First-principles data

r2SCAN meta-GGA predicts that InPt4Cd3 in I4/mmm has a unit cell dimension a of 4.222 Å, a unit-cell parameter c of 15.37 Å, a crystallographic density Dx of 14.94 g cm⁻³ and an average nearest-neighbor distance of 2.843 Å.
r2SCAN meta-GGA gives γ-Ca2SiO4 in Pnma a unit cell dimension a of 11.21 Å, a b lattice parameter of 6.747 Å, a unit-cell parameter c of 5.076 Å, a crystallographic density Dx of 2.981 g cm⁻³ and an average nearest-neighbor distance of 1.827 Å. When it is measured, a = 5.076, b = 11.214, c = 6.758 Å (gamma (olivine type), ceramic, powder XRD, on the paper's own axes) and the density is 2.97 g/cm³ (γ (shannonite)).
r2SCAN meta-GGA gives ordered Sn0.5Si0.5O2 in Cmmm a unit cell dimension a of 6.254 Å, a b lattice parameter of 6.426 Å, a unit-cell parameter c of 2.950 Å, a crystallographic density Dx of 5.904 g cm⁻³ and an average nearest-neighbor distance of 1.834 Å.
r2SCAN meta-GGA gives NbP2 in C2/m a unit cell dimension a of 8.874 Å, a b lattice parameter of 3.295 Å, a unit-cell parameter c of 7.556 Å, a crystallographic density Dx of 5.326 g cm⁻³, an average nearest-neighbor distance of 2.462 Å and a β angle of the conventional unit cell of 119.1 °. Experiment gives NbP2 (C2/m) a density of 5.392 g/cm³ (X-ray).
HSE06 hybrid DFT gives Mn3Mg3Se4Te2 in P3m1 ((0001) biaxial strain, ε = +1%) (remark: not the ground state) a unit cell dimension a of 4.359 Å, a unit-cell parameter c of 21.03 Å, a crystallographic density Dx of 3.881 g cm⁻³, an average nearest-neighbor distance of 2.607 Å, a minimum first-shell coordination distance d_min of Se of 2.560 Å and a maximum first-shell bond length around selenium of 2.630 Å.
r2SCAN meta-GGA gives vacancy-ordered double perovskite ZrCs2Br6 in Fm-3m a unit cell dimension a of 10.99 Å, a crystallographic density Dx of 4.183 g cm⁻³ and an average nearest-neighbor distance of 2.916 Å. Experiment gives it a = 10.91 Å (K2PtCl6 type).
r2SCAN meta-GGA predicts that ordered Sc0.25Ga0.25Al0.5N in Pmm2 has a unit cell dimension a of 3.195 Å, a b lattice parameter of 6.405 Å, a unit-cell parameter c of 4.535 Å, a crystallographic density Dx of 4.020 g cm⁻³ and an average nearest-neighbor distance of 1.933 Å.
HSE06 hybrid DFT predicts that TlNa2KBrCl3 in Pm ((001) biaxial strain, ε = -1.5%) has a unit cell dimension a of 7.324 Å, a b lattice parameter of 4.233 Å, a unit-cell parameter c of 7.693 Å, a crystallographic density Dx of 3.490 g cm⁻³, an average nearest-neighbor distance of 2.946 Å and a minimum first-shell coordination distance d_min of Br of 2.977 Å.
r2SCAN meta-GGA predicts that ordered Ga0.2Al0.8P in I-4 ((001) biaxial strain, ε = -1.6%) has a unit cell dimension a of 8.508 Å, a unit-cell parameter c of 5.550 Å, a crystallographic density Dx of 2.748 g cm⁻³, an average nearest-neighbor distance of 2.354 Å, a minimum first-shell coordination distance d_min of Ga of 2.355 Å and a maximum first-shell bond length around gallium of 2.355 Å.
r2SCAN meta-GGA predicts that NaRbS in P4/nmm has a unit cell dimension a of 4.697 Å, a unit-cell parameter c of 7.560 Å, a crystallographic density Dx of 2.798 g cm⁻³, an average nearest-neighbor distance of 2.996 Å and a mean Rb–neighbor distance (9 nearest neighbors) of 3.502 Å. When it is measured, a = 4.711, c = 7.56 Å (anti-PbFCl).
r2SCAN meta-GGA predicts that AlIr2ZrY in I-4m2 (under uniaxial strain of +2.4% in the [001] direction) has a unit cell dimension a of 4.091 Å, a unit-cell parameter c of 11.94 Å, a crystallographic density Dx of 9.836 g cm⁻³, an average nearest-neighbor distance of 2.745 Å, a minimum first-shell coordination distance d_min of Al of 2.638 Å and a maximum first-shell bond length around aluminum of 2.893 Å.
HSE06 hybrid DFT gives ordered In0.8Al0.2P0.6Sb0.4 in Imm2 (under 2 GPa pressure) a unit cell dimension a of 4.238 Å, a b lattice parameter of 4.265 Å, a unit-cell parameter c of 30.05 Å, a crystallographic density Dx of 5.031 g cm⁻³, an average nearest-neighbor distance of 2.573 Å and a minimum first-shell coordination distance d_min of Sb of 2.618 Å.
HSE06 hybrid DFT gives BiMgS2I in C2/m a unit cell dimension a of 13.18 Å, a b lattice parameter of 4.018 Å, a unit-cell parameter c of 9.807 Å, a crystallographic density Dx of 5.434 g cm⁻³, an average nearest-neighbor distance of 2.630 Å and a β angle of the conventional unit cell of 93.05 °.
r2SCAN meta-GGA predicts that Ti3C2Ge MAX phase ((0001) biaxial strain, ε = -0.8%) has a unit cell dimension a of 3.066 Å, a unit-cell parameter c of 17.88 Å, a crystallographic density Dx of 5.482 g cm⁻³, an average nearest-neighbor distance of 2.208 Å, a minimum first-shell coordination distance d_min of C of 2.079 Å and a maximum first-shell bond length around carbon of 2.187 Å. When unstrained Ti3C2Ge (312 MAX phase, P63/mmc) is measured, the density is 5.6 g/cm³. When unstrained Ti3C2Ge (P63/mmc) is measured, a = 3.09, c = 17.76 Å.
r2SCAN meta-GGA predicts that ordered K0.5Na0.5SnCl3 in R3 has a unit cell dimension a of 7.695 Å, a unit-cell parameter c of 18.90 Å, a crystallographic density Dx of 2.633 g cm⁻³ and an average nearest-neighbor distance of 2.665 Å.
r2SCAN meta-GGA predicts that WMo2Si6 in C222 has a unit cell dimension a of 4.587 Å, a b lattice parameter of 7.940 Å, a unit-cell parameter c of 6.589 Å, a crystallographic density Dx of 7.532 g cm⁻³ and an average nearest-neighbor distance of 2.556 Å.
r2SCAN meta-GGA predicts that tetragonal rutile VO2 (under 10 GPa pressure) has a unit cell dimension a of 4.481 Å, a unit-cell parameter c of 2.800 Å, a crystallographic density Dx of 4.899 g cm⁻³, an average nearest-neighbor distance of 1.893 Å, a minimum first-shell coordination distance d_min of V of 1.893 Å and a maximum first-shell bond length around vanadium of 1.894 Å. In the lab, VO2 (tetragonal, P42/mnm) at ambient pressure shows a = 4.549 Å and a density of 4.65 g/cm³ (theoretical density).
r2SCAN meta-GGA gives AlAuS2 in R-3m ((0001) biaxial strain, ε = +2%) a unit cell dimension a of 3.608 Å, a unit-cell parameter c of 21.29 Å, a crystallographic density Dx of 5.982 g cm⁻³, an average nearest-neighbor distance of 2.330 Å, a minimum first-shell coordination distance d_min of Al of 2.430 Å and a maximum first-shell bond length around aluminum of 2.430 Å.
r2SCAN meta-GGA gives WO3 in P4/nmm a unit cell dimension a of 5.301 Å, a unit-cell parameter c of 3.969 Å, a crystallographic density Dx of 6.904 g cm⁻³, an average nearest-neighbor distance of 1.817 Å and a mean nearest-neighbour distance of O of 1.843 Å. When WO3 (P4/nmm) is measured, a = 5.303, c = 3.935 Å (diffraction). When WO3 (P21/c) is measured, the density is 7.16 g/cm³ (crystalline, approximate).
r2SCAN meta-GGA predicts that Al2Pt2LaSc in P-3m1 (under 12 GPa pressure) has a unit cell dimension a of 4.377 Å, a unit-cell parameter c of 6.625 Å, a crystallographic density Dx of 9.489 g cm⁻³, an average nearest-neighbor distance of 2.687 Å, a minimum first-shell coordination distance d_min of La of 3.178 Å and a maximum first-shell bond length around lanthanum of 3.313 Å.
r2SCAN meta-GGA gives ordered Zr0.5Ti0.5B2 in Immm a unit cell dimension a of 3.101 Å, a b lattice parameter of 5.367 Å, a unit-cell parameter c of 6.827 Å, a crystallographic density Dx of 5.329 g cm⁻³ and an average nearest-neighbor distance of 2.011 Å.
r2SCAN meta-GGA gives ordered GaP0.25As0.25Sb0.5 in R3m (under 6 GPa pressure) a unit cell dimension a of 4.026 Å, a unit-cell parameter c of 39.64 Å, a crystallographic density Dx of 5.626 g cm⁻³, an average nearest-neighbor distance of 2.411 Å, a minimum first-shell coordination distance d_min of Sb of 2.520 Å and a maximum first-shell bond length around antimony of 2.582 Å.
r2SCAN meta-GGA predicts that AlB2PAs2 in Imm2 (under uniaxial strain of +3.6% in the [010] direction) has a unit cell dimension a of 3.516 Å, a b lattice parameter of 10.94 Å, a unit-cell parameter c of 5.034 Å, a crystallographic density Dx of 3.937 g cm⁻³, an average nearest-neighbor distance of 2.104 Å and a minimum first-shell coordination distance d_min of Al of 2.307 Å.
r2SCAN meta-GGA predicts that Ga4NP2As in P-4m2 has a unit cell dimension a of 3.743 Å, a unit-cell parameter c of 10.42 Å, a crystallographic density Dx of 4.889 g cm⁻³ and an average nearest-neighbor distance of 2.249 Å.
r2SCAN meta-GGA gives Pd2BaAs2 in P4/mmm a unit cell dimension a of 4.375 Å, a unit-cell parameter c of 5.817 Å, a crystallographic density Dx of 7.456 g cm⁻³ and an average nearest-neighbor distance of 2.740 Å. As measured, it has a = 4.346, c = 5.758 Å (CeMg2Si2 type).
r2SCAN meta-GGA predicts that AgPN2 in I-42d (under 4 GPa pressure) has a unit cell dimension a of 4.836 Å, a unit-cell parameter c of 7.400 Å, a crystallographic density Dx of 6.402 g cm⁻³, an average nearest-neighbor distance of 1.820 Å, a minimum first-shell coordination distance d_min of N of 1.635 Å and a maximum first-shell bond length around nitrogen of 1.635 Å.
r2SCAN+D3(BJ) gives AlInZn3S6 in R3m a unit cell dimension a of 3.744 Å, a unit-cell parameter c of 54.47 Å, a crystallographic density Dx of 3.994 g cm⁻³ and an average nearest-neighbor distance of 2.332 Å.
r2SCAN meta-GGA predicts that Zn4Cu6VTa in I4/mmm (under 5 GPa pressure) has a unit cell dimension a of 3.715 Å, a unit-cell parameter c of 21.62 Å, a crystallographic density Dx of 9.738 g cm⁻³, an average nearest-neighbor distance of 2.556 Å, a minimum first-shell coordination distance d_min of Cu of 2.541 Å and a maximum first-shell bond length around copper of 2.676 Å.
r2SCAN meta-GGA predicts that ordered Cs0.5Rb0.5MgP in P4mm has a unit cell dimension a of 4.501 Å, a unit-cell parameter c of 8.312 Å, a crystallographic density Dx of 3.244 g cm⁻³ and an average nearest-neighbor distance of 2.939 Å.
r2SCAN+D3(BJ) predicts that BiSbTe3 in P2/m (under 1.5 GPa pressure) has a unit cell dimension a of 7.457 Å, a b lattice parameter of 4.292 Å, a unit-cell parameter c of 10.45 Å, a crystallographic density Dx of 7.299 g cm⁻³, an average nearest-neighbor distance of 3.029 Å and a minimum first-shell coordination distance d_min of Te of 2.976 Å.
GGA-PBEsol gives Zn3Pd2Sc in P6/mmm a unit cell dimension a of 5.042 Å, a unit-cell parameter c of 4.286 Å, a crystallographic density Dx of 7.987 g cm⁻³ and an average nearest-neighbor distance of 2.609 Å.
r2SCAN meta-GGA predicts that Ga2NiZr6 in P-62m has a unit cell dimension a of 7.820 Å, a unit-cell parameter c of 3.387 Å, a crystallographic density Dx of 6.900 g cm⁻³, an average nearest-neighbor distance of 2.778 Å, a minimum first-shell coordination distance d_min of Zr of 2.603 Å and a maximum first-shell bond length around zirconium of 3.387 Å.